Computed values

Calculations on neutral oxygen in an interstitial position in W2Nb3C2N3 [P3m1, #156] (periodic cell with 40 atoms) with PBE yield a density of states within about 0.4 eV of the Fermi level of 0.174 states/eV per atom. With HSE06@PBE, we obtain for the ordered Sn0.5Ge0.5O2(1 0 0) surface [P-421m, #113] (film 6.9 angstroms in thickness) an ionization potential of 9.29 eV. Calculations on the Cd3SSe2(10-10) surface [P-3m1, #164] (film 10.2 angstroms in thickness) with PBEsol yield a surface energy of 0.64 J/m². Experimentally, Sc2O3 (Ia-3) has a shear modulus of 90.52 GPa (sonic resonance) and a Young's modulus of 225 GPa (ceramic). Calculations on Sc2O3 [R-3c] with r2SCAN yield a shear modulus (Hill average) of 89.36 GPa, a Young's modulus (Hill average) of 231.7 GPa, an elastic constant C11 of 333.9 GPa, an elastic constant C12 of 159.7 GPa, an elastic constant C13 of 118.9 GPa and an elastic constant C33 of 265.4 GPa. Calculations on the (100) surface of Mg4Zn3O7 [C2/m] (9.5 Å film) with r2SCAN yield an electron affinity of 2.28 eV. Calculations on a neutral zinc-site vacancy in spinel zinc indate [Fd-3m, #227] (periodic cell with 28 atoms) with PBE yield a net spin moment of the cell of 1.997 μB and a largest spin moment on one atom of 0.362 μB. With LDA, we obtain for the ZnCd2SSe2(1 0 0) surface [I-4m2, #119] (film 4.2 angstroms in thickness) an ionization potential of 5.85 eV. With PET-MAD-S 1.6 (machine-learned potential), we obtain for a nanosheet of Nb4S4Te3Se an energy of mixing from NbSSe and NbSTe as such sheets of 1.669 meV/atom. Calculations on Cl substituting for O (site 5 of 5) in Y2GeSiO7 [Cm] (1 in 21) with revPBE (remark: doubtful: it includes the strain energy of another functional's geometry) yield a substitution energy of 5.12 eV. In experiments on SiO2 (P42/mnm), the volume is 7.75 Å³/atom (diffraction). Calculations on stishovite (silicon(IV) oxide) with PBE yield a volume of 8.0 Å³ per atom. With PBEsol, we obtain for a phosphorus atom occupying a germanium lattice site in Si4Ge3C [P-43m, #215] (1 out of 12) a substitution energy of -0.43 eV. Calculations on a (111) slab of CdLi (thickness ≈ 8 Å, Zn substituted for the outermost Cd) with PBEsol yield a work function of 2.77 eV.